Simulation summary

| compound | space group | system | lab value | functional | remark | result |
|---|---|---|---|---|---|---|
| LiLa₂AuO₂Te₂ | P-4m2 | at the lattice parameters of LiLa₂AuO₂Se₂ | - | HSE06 | - | computed lowest direct band-gap energy E_dir 2.225 eV; direction-averaged hole mass mh (harmonic mean) 0.372 m0 |
| InP (indium phosphide) | - | - | band gap = 1.34 eV (298 K) | r2SCAN | - | computed lowest direct band-gap energy E_dir 1.038 eV |
| BN | P-6m2 | - | BN (hexagonal (layered), P63/mmc): smallest direct gap = 6.42 eV (film, 300 K, photocurrent excitation spectroscopy) | HSE06 | - | computed lowest direct band-gap energy E_dir 5.853 eV |
| ZrSiO₄ | Pmmm | - | - | PBEsol | - | computed lowest direct band-gap energy E_dir 1.440 eV |
| V2O5 | P-1 | - | V2O5 (Pmmn): smallest direct gap = 2.3 eV (powder, diffuse reflectance) | GW (G0W0 from HSE06) | - | computed lowest direct band-gap energy E_dir 4.551 eV |
| CuInTe2 | I-42d | -1.5% uniaxial strain along [001] | unstrained CuInTe2 (chalcopyrite, I-42d): band gap = 0.95 eV (298 K) | r2SCAN | - | computed lowest direct band-gap energy E_dir 0.429 eV |
| In4Te2SeS | R3m | - | - | HSE06+D3 | - | computed lowest direct band-gap energy E_dir 0.988 eV |
| CaCd2P2 | P-3m1 | +2% biaxial strain in the (0001) plane | unstrained CaCd2P2 (P-3m1): band gap = 1.58 eV (powder, photoluminescence) | PBE0@PBE | - | computed lowest direct band-gap energy E_dir 2.018 eV |
| Cd₃ZnS₄ (cadmium zinc sulfide) | R-3m | P = 12 GPa | - | B1WC | - | computed lowest direct band-gap energy E_dir 1.042 eV; median optical transition energy 5.968 eV |
| Ca₂LaNbO₆ (calcium lanthanum niobium oxide) | C2/m | - | - | sX-LDA | - | computed lowest direct band-gap energy E_dir 4.564 eV |
| CS₁₄ | R-3m | P = 2 GPa | - | RS-DDH | - | computed lowest direct band-gap energy E_dir 3.931 eV |
| In₂Al₅GaTe₄S₄ | Cm | +1.2% (100) biaxial strain | - | HSE06+D3 | - | computed lowest direct band-gap energy E_dir 0.825 eV; strain energy Es 2.251 meV atom⁻¹; direction-averaged in-plane stress σip (positive for tension) 1.106 GPa |
| C2H4P4 | Cc | at 1.5 GPa | - | HSE06+D3 | - | computed lowest direct band-gap energy E_dir 2.273 eV |
| ZnTe | F-43m | - | band gap = 2.3 eV (zincblende) | r2SCAN | - | computed lowest direct band-gap energy E_dir 1.799 eV |
| KBiHf2O6 | R3 | - | - | PBEsol+U | - | computed lowest direct band-gap energy E_dir 3.616 eV |
| InF₃ (indium fluoride) | R-3c | -1% (0001) biaxial strain | unstrained InF3 (R-3c): band gap = 8.2 eV | PBE0@PBE | - | computed lowest direct band-gap energy E_dir 7.231 eV |
| GeO2 | C2/m | +0.5% uniaxial strain along [001] | unstrained GeO2 (rutile, P42/mnm): band gap = 4.6 eV (single crystal, spectroscopic ellipsometry) | HSE06 | - | computed lowest direct band-gap energy E_dir 5.589 eV; strain energy Es 0.048 meV atom⁻¹; σ_uniaxial (tensile > 0) 0.135 GPa |
| MgSn2O3 | C2/m | -1% biaxial strain in the (001) plane | - | DSH | - | computed lowest direct band-gap energy E_dir 3.044 eV |
| GaSeS | P1 | - | - | HSE06 | - | computed lowest direct band-gap energy E_dir 1.877 eV |
| ε-FeSi | P2₁3 | - | smallest direct gap = 0.07 eV (cubic FeSi (B20), single crystal, 7 K, spectroscopic ellipsometry) | LDA | doubtful: the gap is so narrow that the bands may be crossed or inverted | computed lowest direct band-gap energy E_dir 0.147 eV |
| Rb5AgO2Te | P4/mmm | - | - | GW (G0W0 from PBE) | - | computed lowest direct band-gap energy E_dir 2.479 eV |
| Li2SrNb2O7 | I4/mmm | -0.5% biaxial strain in the (001) plane | - | HSE06 | - | computed lowest direct band-gap energy E_dir 3.519 eV; strain energy Es 0.695 meV atom⁻¹; direction-averaged in-plane stress σip (positive for tension) -1.776 GPa |
| FeSbO₄ | I4₁md | -2.4% (001) biaxial strain | - | HSE03 | - | computed lowest direct band-gap energy E_dir 3.086 eV |
| C₆H₁₀O₆ | C2 | - | - | TASK | - | computed lowest direct band-gap energy E_dir 5.388 eV |
| Mg6SSe4Te | P3m1 | - | - | LDA | - | computed lowest direct band-gap energy E_dir 1.520 eV |
| InAlTe2 | Cm | +3% uniaxial strain along [100] | - | HSE06 | - | computed lowest direct band-gap energy E_dir 1.007 eV; strain energy Es 3.528 meV atom⁻¹; σ_uniaxial (tensile > 0) 1.161 GPa |
| Li2O | Pnma | +0.75% uniaxial strain along [001] | - | HSE06 | - | computed lowest direct band-gap energy E_dir 7.472 eV; strain energy Es 0.057 meV atom⁻¹; σ_uniaxial (tensile > 0) 0.962 GPa |
| chalcopyrite AgAlSe2 | I-42d | - | band gap = 2.5 eV | r2SCAN0 | - | computed lowest direct band-gap energy E_dir 3.284 eV; median optical transition energy 7.590 eV |
| Hf₂PtSe₃Te₃ | Cm | +1.6% uniaxial deformation along [100] | - | HSE06+D3 | - | computed lowest direct band-gap energy E_dir 0.908 eV; strain energy Es 0.283 meV atom⁻¹; σ_uniaxial (tensile > 0) 0.270 GPa |
| HfPt₂S₂Se₄ | P3m1 | -0.8% (0001) biaxial strain | - | HSE06+D3 | - | computed lowest direct band-gap energy E_dir 1.630 eV; strain energy Es 1.697 meV atom⁻¹; direction-averaged in-plane stress σip (positive for tension) -1.460 GPa |
| Ga₂CS | I-42d | - | - | r2SCAN | - | computed lowest direct band-gap energy E_dir 2.054 eV |
| MgCdZn2O4 | Pmm2 | - | - | PBEsol | - | computed lowest direct band-gap energy E_dir 0.700 eV |